Within PBE, a slab cut parallel to the (001) plane of AuSn4 (approximately 10 Å thick, with Sb on the outermost Sn sites) is found to have an E_vac − EF of 4.16 eV. Within PBEsol, LaPd2Pt3 (Cmmm) is found to have a crystallographic density Dx of 14.28 g/cm³, an average distance from each atom to its closest neighbor of 2.742 Å, a unit cell dimension a of 5.374 Å, a lattice parameter b of 9.274 Å, a length of lattice vector c of 4.372 Å and an average distance d_avg from Pd to the 6 nearest atoms of 2.683 Å. NaSScTe(11-20) surface (R3m) (thickness t = 6.0 Å) was studied in BLYP, where its valence band maximum below the vacuum level equals 4.46 eV. Within PBEsol, the (010) surface of TiNbSi4 (Amm2) (7.1 Å film) is found to have an E_vac − EF of 4.42 eV. Within HSE06, wolframite InO4Ta is found to have a calculated bandgap of 5.27 eV. F replacing O (next to 1 Sn) in O6Pb2SnTi (I4mm) (x_F = 8.33%) was studied in PBE, where its net spin magnetisation per cell equals 1 Bohr magnetons and its highest spin magnetic moment among all atomic sites equals 0.125 Bohr magnetons. Cl replacing Se in Cd2SeTe (P-4m2) (1 of 8 replaced) was studied in PBE, where its unit cell dimension a equals 4.572 Å, its length of lattice vector c equals 6.388 Å, its ⟨d⟩ from the doped site to its 4 NNs equals 2.931 Å and its relative change in mean atomic volume equals 1.382 %. Within SevenNet-0 (machine-learned potential), Sn substituting for In (site 1 of 2) in In2GaSb3 (P3m1) (1 in 8) is found to have a substitutional energy of 0.29 eV. Au replacing Zn (site 2 of 3) in Cd2Hg3S8Zn3 (P3m1) (x_Au = 11.1%) was studied in PBE+D4 (remark: doubtful: the moment doesn't fit the electron count, so bands are partly filled on this k-mesh), where its net spin magnetisation per cell equals 0.597 Bohr magnetons and its highest spin magnetic moment among all atomic sites equals 0.149 Bohr magnetons. Li2SSe (P6_3mc) was studied in LDA, where its ΔEf equals -0.97 eV per atom. A neutral Br-on-Na antisite defect in BiBr2F2Na (P4mm) (+2% biaxial (001) strain, 24-atom supercell, elemental reference states) was studied in PET-OMat-S (machine-learned potential), where its ΔEf equals 5.27 eV. Within r2SCAN, a sheet of In2SeS (remark: doubtful) is found to have a CBM depth below vacuum of 4.45 eV. CoGePtSi(001) surface (P2_1) (thickness t = 16.5 Å) was studied in PBEsol, where its E_vac − EF equals 5.13 eV. MoSi4Ti(110) surface (F222) (thickness t = 8.2 Å) was studied in PBE, where its E_vac − EF equals 4.25 eV. GaIn3Te4(010) surface (P-1) (thickness t = 20.9 Å) was studied in r2SCAN, where its E_vac − EF equals 4.22 eV. Within PBE, CaCu4Ge4La(010) surface (C2/m) (thickness t = 6.3 Å) is found to have an average distance from each atom to its closest neighbor of 2.566 Å, a distance between the top and bottom atomic planes of the slab of 4.659 Å and a shortest interatomic distance d_min of 2.409 Å. Within PET-OMat-S (machine-learned potential), PdPtSSe3 (P2_1) (remark: doubtful: it includes the strain energy of another functional's geometry) is found to have a ΔEf of -0.26 eV per atom. Within PBE, BrClRb2(110) surface (P4/mmm) (thickness t = 11.6 Å) is found to have an average distance from each atom to its closest neighbor of 3.450 Å, a distance between the top and bottom atomic planes of the slab of 8.925 Å and a shortest interatomic distance d_min of 3.373 Å. Within rSCAN, MoSi4W(010) surface (P2_1/m) (thickness t = 4.5 Å) is found to have an E_vac − EF of 4.48 eV. When IMnSbSe2 (C2/m) is measured, a = 13.319, b = 4.036, c = 10.105 Å (153 K, X-ray diffraction, on the paper's own axes). Within r2SCAN, IMnSbSe2 (C2/m) is found to have a unit cell dimension a of 13.47 Å, a lattice parameter b of 4.044 Å and a length of lattice vector c of 10.26 Å. Sb substituting for Si (site 3 of 3) in Pt4GeSi3 (Pm) (1 in 12) was studied in r2SCAN, where its density of states N(E) averaged over approximately EF ± 0.4 eV equals 0.256 states/eV per atom. Within PBEsol, Ti replacing Nb in CNb (I4/mmm) (-0.8% biaxial strain in the (001) plane, 1/16 doping) is found to have a unit cell dimension a of 3.116 Å, a length of lattice vector c of 4.455 Å, a ⟨d⟩ from the doped site to its 6 NNs of 2.184 Å and a relative change in mean atomic volume of -0.161 %. Experimentally, HfO2 (P21/c) has a volume of 11.53 Å³/atom (diffraction). monoclinic HfO2 was studied in PBEsol, where its volume equals 11.3 A^3/atom. AlAs6Ga3In2 (Cm) was studied in optB88-vdW, where its calculated bandgap equals 0.00 eV. CoGeNiSi(001) surface (P2_1/m) (thickness t = 5.8 Å) was studied in r2SCAN, where its density of states N(E) averaged over approximately EF ± 0.2 eV equals 0.538 states/eV per atom. Experimentally, Pt3Zn (Pm-3m) has a volume of 14.75 Å³/atom (diffraction). Within PBEsol, L12 Pt3Zn is found to have a volume of 14.5 A^3/atom. CCrNW (Pmm2) was studied in LDA, where its density of states N(E) averaged over approximately EF ± 0.4 eV equals 0.386 states/eV per atom. Within vdW-DF-C09, AlAs(110) surface (thickness t = 8.1 Å) (remark: doubtful: it includes the strain energy of another functional's geometry) is found to have an E_surf of 0.97 J m⁻². Se2Ta (P6_3/mmc) was studied in LDA (remark: doubtful: it includes the strain energy of another functional's geometry), where its ΔEf equals -0.82 eV per atom. Al2AsGaSb2 (P3m1) was studied in PBE, where its C44 equals 28.05 GPa. Within HSE06, As2CrKS7 (C2) is found to have a calculated maximum bandgap in the neighbourhood of the Fermi energy of 2.216 eV, a calculated ε(lowest unoccupied) − ε(highest occupied) of 2.216 eV and a highest spin magnetic moment among all atomic sites of 2.940 Bohr magnetons. Within HSEsol, the (010) surface of HfTiSe4 (Pc) (19.4 Å film) is found to have a calculated lowest direct bandgap of 1.112 eV.